| formula | space group | method | ΔE_f [eV atom⁻¹] | experiment |
|---|---|---|---|---|
| intermetallic LiMg2Tl5 | R-3m | r2SCAN meta-GGA | -0.04 | - |
| NaAg3O2 | Ibam | HSE06 hybrid DFT | -0.44 | - |
| tin fluoride SnF2 | P4/mbm | r2SCAN+rVV10 | -2.28 | SnF2 (C2/c): formation enthalpy -648.5 kJ/mol (298.15 K) |
| AlOI | Pmmn | rev-vdW-DF2 | -1.90 | - |
| NaAsF6 | R3 | r2SCAN meta-GGA | -2.52 | - |
| AuTeSe | P2/c | r2SCAN+rVV10 | -0.06 | - |
| intermetallic TiVRe2 | Fm-3m | r2SCAN meta-GGA | -0.45 | - |
| intermetallic YIrGa2 | Cmcm | r2SCAN meta-GGA | -0.83 | - |
| rubidium indium oxide RbInO2 | P63/mmc | r2SCAN+rVV10 | -1.81 | - |
| nickel indium tin sulfide Ni3InSnS2 | R-3m | r2SCAN meta-GGA | -0.45 | - |
| Mo3Se2S4 | Amm2 | r2SCAN meta-GGA | -0.89 | - |
| Sc4TaN5 | I4/m | r2SCAN meta-GGA | -2.04 | - |
| intermetallic YGa2 | P6/mmm | DFT (PBEsol) | -0.72 | formation enthalpy -204 kJ/mol, or -0.706 eV per atom (give or take 0.024, by direct synthesis calorimetry) |
| NaSi2P5 | C2/m | r2SCAN+rVV10 | -0.24 | - |
| intermetallic Sc2RuBe | P4/mmm | DFT (PBEsol) | -0.32 | - |
| cesium tantalum nitride CsTaN2 | I-42d | r2SCAN+rVV10 | -1.17 | - |